{"formula": "CrTiCN", "sg": "Cm", "case": "at 1.5 GPa", "xc": "PBEsol", "cell volume per atom [Å³/atom]": 8.9}
{"formula": "InSbSeTe2", "sg": "Cm, monoclinic", "xc": "PBEsol", "cell volume per atom [Å³/atom]": 29.8}
{"formula": "La3NbO7", "sg": "Cmcm, orthorhombic", "case": "-2.4% [100] uniaxial strain", "xc": "PET-MAD-S 1.6 (machine-learned potential)", "cell volume per atom [Å³/atom]": 14.8, "experiment": "unstrained La3NbO7 (Cmcm): volume 15.01 Å³/atom (diffraction)"}
{"formula": "YV2Fe5Co5", "sg": "Imm2, orthorhombic", "xc": "PBE", "cell volume per atom [Å³/atom]": 12.6}